Simulation summary

Compound	Symmetry	System	Method	Remark	Energy of formation [eV/atom]	measured
CsCrSn3O8	Cm	-	PBE+U	-	-2.1	-
TaNbO5	Cmcm	-	GGA-PBE	-	-2.6	-
Hg6S5Se	P3m1	-	PBEsol+D3	doubtful: it includes the strain energy of another functional's geometry	-0.3	-
VMo2GeSi5	Cm	-	r2SCAN meta-GGA	-	-0.4	-
SrLaZnNbO6	F-43m	-	GGA-PBE	-	-2.7	-
ordered Nb0.75Ta0.25Co3	R-3m	-	DFT-LDA	-	-0.3	-
Ga7P4Sb3	Cm	Cm order with 52% unlike pairs	GGA-PBE	-	-0.3	-
ZrFePd	Imma	-	SCAN	doubtful: it includes the strain energy of another functional's geometry	-0.4	-
HfWN2	P-6m2	-	rSCAN	-	-1.0	-
SbAl2PAs2	Imm2	-	PBEsol+D3(BJ)	doubtful: it includes the strain energy of another functional's geometry	0.0	-
CuRuMoNi	F-43m	-	GGA-PBEsol	-	0.2	-
CdCo3O4	P3m1	-	r2SCAN meta-GGA	doubtful: it includes the strain energy of another functional's geometry	-1.1	-
Ag3Sb	Pmm2	-	PET-OMat-S (machine-learned potential)	-	0.1	formation enthalpy = 0.841 kJ/mol (298.15 K, solid-state galvanic cell)
Cu3Co	Pmm2	-	GGA-PBE	doubtful: it includes the strain energy of another functional's geometry	0.2	-
WReS3Se	P3m1	-	DFT-LDA	doubtful: it includes the strain energy of another functional's geometry	-0.6	-
ZrNi3	Pm-3m	-	AM05	-	-0.4	-
TaCrMo4N6	P3m1	-	DFT-LDA	doubtful: it includes the strain energy of another functional's geometry	-1.1	-
ScNbAs2Cl2	P-6m2	-	PBE+D3(BJ)	-	-0.6	-
ScHf2Zr	Pmm2	-	GGA-PBEsol	-	0.0	-
BaSnTi2O6	Amm2	-	GGA-PBEsol	-	-2.8	-
ordered Sn0.5Ge0.5S0.5Se0.5	P3m1	-	DFT-LDA	-	-0.3	-
HfSi2GeO8	Pm	-	GGA-PBEsol	-	-2.6	-
W3MoSe8	P-6m2	-	DFT-LDA	doubtful: it includes the strain energy of another functional's geometry	-0.6	-
Ba2Ag2CSe	P-6m2	-	GGA-PBE	-	-0.1	-